Task: estimate the HSE06 result for 4H-zinc(II) sulfide ((0001)-plane biaxial strain: -1.5%).
Answer: calculated direct gap Eg,dir 3.221 eV
In the lab, unstrained ZnS (4H, P63mc) shows a band gap of 3.85 eV.

Q: What does GFN1-xTB (tight binding) give for NbTi2MoS8 [P-6m2] (+1.6% uniaxial strain along [11-20])?
A: The average volume per atom is 17 Å³ per atom.

Task: estimate the PBE result for Ga2AlAs2Sb [No. 119].
Answer: a-axis lattice constant 4.185 Å, unit cell dimension c 17.63 Å, mass per unit volume 4.712 g/cm^3, avg. NN distance rNN 2.536 Å, distance from aluminum to the closest atom in its first coordination shell 2.507 Å and first-shell Al bond distance (max.) 2.507 Å

Task: estimate the AM05 result for ordered Ge1.5Si1.5N4 [No. 174] ((0001)-plane biaxial strain: -1.5%).
Answer: conduction-band effective mass 0.39 mₑ

Q: What does PBE give for Al3As2PO12 [No. 5] (uniaxial [001] strain of -1.6%)?
A: The conduction-band effective mass is 0.64 mₑ.

Q: What does PBEsol give for InPS4 [No. 82] ((100)-plane biaxial strain: +1.5%)?
A: The calculated direct gap Eg,dir is 2.320 eV.
In the lab, unstrained InPS4 (I-4) shows a band gap of 3.44 eV.

Q: What does HSE06@PBE give for ordered Ga0.75Al0.25P0.5Sb0.5 [No. 24]?
A: The calculated bandgap is 0.8 eV.

Task: estimate the PBEsol result for ordered PbZr0.5Ti0.5O3 [No. 99] (remark: doubtful).
Answer: conduction-band effective mass 1.04 mₑ

Q: What does r2SCAN give for In4Al2P3Sb3 [No. 8]?
A: The average volume per atom is 28 Å³ per atom.

Task: estimate the GLLB-SC result for HgPNI2 [No. 38] (remark: doubtful: the k-points may have missed a band edge, or a crossing of bands).
Answer: conduction-band effective mass 0.84 mₑ

Q: What does MEAM (force field) give for AlN [Fm-3m] (-1% biaxial strain in the (001) plane)?
A: The energy difference ΔE with respect to the unstrained lattice is 2.963 meV atom⁻¹ and the average in-plane stress (tensile positive) is -5.684 GPa.

Q: What does SevenNet-0 (machine-learned potential) give for Mg3MnZn2O6 [No. 156] (P3m1 configuration, 25% heteroatomic pairs) (remark: not the ground state)?
A: The average volume per atom is 13 Å³ per atom.